Q: What does HSE give for trigonal Mg4Nb2O9 (space group P-3c1)?
A: The calculated band-gap energy is 5.3 eV.

Q: What does r²SCAN give for tetragonal ZrGa2Ge (space group I-4m2)?
A: The calculated band-gap energy is 0.0 eV.

Q: What does HSEsol give for cubic RbPb26Se26F (space group Fm-3m)?
A: The calculated band-gap energy is 0.8 eV.

Task: estimate the HSE result for monoclinic SrGaAlSiO6 (space group P2_1/c).
Answer: calculated band-gap energy 6.0 eV

Q: What does G0W0 with spin-orbit coupling give for monoclinic HfZr3Sn4O12 (space group Pc)?
A: The calculated band-gap energy is 2.2 eV.

Task: estimate the HSE result for MnTi7O16 (space group P2/m).
Answer: calculated band-gap energy 2.7 eV

Q: What does r²SCAN give for tetragonal Ba2CuTa3O10 (space group P4/mmm)?
A: The calculated band-gap energy is 0.6 eV.

Task: estimate the r²SCAN result for ZrNbCoNiSi2 (space group Pmn21).
Answer: calculated band-gap energy 0.0 eV

Q: What does HSE give for Te2O5 (space group P21)?
A: The calculated band-gap energy is 3.2 eV.

Task: estimate the DD-r2SCANH with spin-orbit coupling result for Ca2Hf3O8 (space group C2/m).
Answer: calculated band-gap energy 7.2 eV

Task: estimate the HSE result for orthorhombic Zn2NCl (space group Pna2_1).
Answer: calculated band-gap energy 3.6 eV
As measured, Zn2NCl (Pna21) has a band gap of 3.21 eV.

Q: What does r²SCAN give for orthorhombic Ga3AsS3 (space group Pmn2_1)?
A: The calculated band-gap energy is 1.6 eV.

Q: What does HSE give for rhombohedral cesium orthoborate (space group R-3c)?
A: The calculated band-gap energy is 2.8 eV.

Q: What does r²SCAN give for orthorhombic LiMg5Ti12O30 (space group Amm2)?
A: The calculated band-gap energy is 0.1 eV.

Task: estimate the r2SCAN+rVV10 result for tetragonal Ag2Cd7S8 (space group I-4m2).
Answer: calculated band-gap energy 1.1 eV

Q: What does HSE give for tetragonal Ba4CaO4 (space group I4/m)?
A: The calculated band-gap energy is 0.0 eV.